Simulation summary

| Compound | Symmetry | experiment | Theory | Remark | Result |
|---|---|---|---|---|---|
| MgFe2TiO6 | R3 | - | r2SCAN+U | - | maximum atomic magnetic moment μ$_{max}$ 3.98 μB; magnetisation μ$_{0M}$ 0.00 T; magnetic energy difference ΔE = E$_{other}$ − E$_{FM}$ (lowest-energy other order) -9.2 meV per magnetic atom |
| Mn$_{3}$Cu$_{3}$SbAs$_{2}$ | P$\bar{6}$2m | - | r²SCAN | the magnetic order is undecided | maximum atomic magnetic moment μ$_{max}$ 4.24 μB; magnetisation μ$_{0M}$ 0.39 T; absolute value of the spin polarization at E$_{F}$ 26 %; magnetic energy difference ΔE = E$_{other}$ − E$_{FM}$ (lowest-energy other order) -186.4 meV per magnetic atom |
| CoWN$_{2}$ | P6$_{3}$/mmc | - | r²SCAN | - | maximum atomic magnetic moment μ$_{max}$ 2.27 μB; magnetisation μ$_{0M}$ 0.00 T; absolute value of the spin polarization at E$_{F}$ 0.0 %; magnetic energy difference ΔE = E$_{other}$ − E$_{FM}$ (lowest-energy other order) -71 meV per magnetic atom |
| SrFe$_{2}$Si$_{2}$O$_{8}$ | P1 | - | r2SCAN+U | - | maximum atomic magnetic moment μ$_{max}$ 3.88 μB; magnetisation μ$_{0M}$ 0.00 T; magnetic energy difference ΔE = E$_{other}$ − E$_{FM}$ (lowest-energy other order) -40.6 meV per magnetic atom |
| Ta$_{2}$NbS$_{6}$ | P6$_{3}$/mcm | - | r2SCAN+rVV10 | - | maximum atomic magnetic moment μ$_{max}$ 0.50 μB; magnetisation μ$_{0M}$ 0.00 T; absolute value of the spin polarization at E$_{F}$ 0.0 %; magnetic energy difference ΔE = E$_{other}$ − E$_{FM}$ (lowest-energy other order) -7 meV per magnetic atom |
| Li2Co3MnO8 | R-3m | - | r2SCAN+U | - | maximum atomic magnetic moment μ$_{max}$ 2.64 μB; magnetisation μ$_{0M}$ 0.00 T; magnetic energy difference ΔE = E$_{other}$ − E$_{FM}$ (lowest-energy other order) -2 meV per magnetic atom |
| monoclinic manganese metavanadate | - | - | r2SCAN+U | the magnetic order is undecided | maximum atomic magnetic moment μ$_{max}$ 4.10 μB; magnetisation μ$_{0M}$ 0.57 T; magnetic energy difference ΔE = E$_{other}$ − E$_{FM}$ (lowest-energy other order) 0.0 meV per magnetic atom |
| GdSc$_{2}$Be$_{3}$Si$_{3}$ | P$\bar{6}$m2 | - | r²SCAN | - | maximum atomic magnetic moment μ$_{max}$ 7.17 μB; magnetisation μ$_{0M}$ 0.00 T; absolute value of the spin polarization at E$_{F}$ 0.0 %; magnetic energy difference ΔE = E$_{other}$ − E$_{FM}$ (lowest-energy other order) -4 meV per magnetic atom |
| β-molybdenum trichloride | - | - | r2SCAN+rVV10 | - | maximum atomic magnetic moment μ$_{max}$ 1.63 μB; magnetisation μ$_{0M}$ 0.00 T; magnetic energy difference ΔE = E$_{other}$ − E$_{FM}$ (lowest-energy other order) -210 meV per magnetic atom |
| BaCrSeS | P21/m | - | GGA-PBE | - | maximum atomic magnetic moment μ$_{max}$ 2.93 μB; magnetisation μ$_{0M}$ 0.00 T; magnetic energy difference ΔE = E$_{other}$ − E$_{FM}$ (lowest-energy other order) -311 meV per magnetic atom |
| K2V4F13 | I4/mmm | - | r²SCAN | - | maximum atomic magnetic moment μ$_{max}$ 1.83 μB; magnetisation μ$_{0M}$ 0.00 T |
| Sr2MnGe2 | Cmcm | - | r²SCAN | - | maximum atomic magnetic moment μ$_{max}$ 4.04 μB; magnetisation μ$_{0M}$ 0.00 T; absolute value of the spin polarization at E$_{F}$ 0.0 %; magnetic energy difference ΔE = E$_{other}$ − E$_{FM}$ (lowest-energy other order) -258 meV per magnetic atom |
| MnFe$_{2}$V$_{3}$O$_{12}$ | Cc | - | r2SCAN+U | - | maximum atomic magnetic moment μ$_{max}$ 3.87 μB; magnetisation μ$_{0M}$ 0.25 T; magnetic energy difference ΔE = E$_{other}$ − E$_{FM}$ (lowest-energy other order) -66.8 meV per magnetic atom |
| Li$_{3}$CoMnO$_{5}$ | C2/m | - | r²SCAN | - | maximum atomic magnetic moment μ$_{max}$ 2.49 μB; magnetisation μ$_{0M}$ 0.00 T; magnetic energy difference ΔE = E$_{other}$ − E$_{FM}$ (lowest-energy other order) -1 meV per magnetic atom |
| kagome Fe$_{3}$Sn$_{2}$ | R$\bar{3}$m | ordered moment 2.1 μB (single crystal, for Fe, 5 K, saturation magnetization per Fe), net moment 1.18 μB/atom (roughly, at 5 K) | r²SCAN | - | maximum atomic magnetic moment μ$_{max}$ 2.63 μB; magnetisation μ$_{0M}$ 1.04 T; absolute value of the spin polarization at E$_{F}$ 23 %; magnetic energy difference ΔE = E$_{other}$ − E$_{FM}$ (lowest-energy other order) 10 meV per magnetic atom |
| GdMgCu | P$\bar{6}$2m | saturation moment per atom 2.433 μB (powder, 3 K, vibrating-sample magnetometry at 80 kOe) | r²SCAN | - | maximum atomic magnetic moment μ$_{max}$ 7.28 μB; magnetisation μ$_{0M}$ 1.44 T; absolute value of the spin polarization at E$_{F}$ 7 %; magnetic energy difference ΔE = E$_{other}$ − E$_{FM}$ (lowest-energy other order) 15 meV per magnetic atom |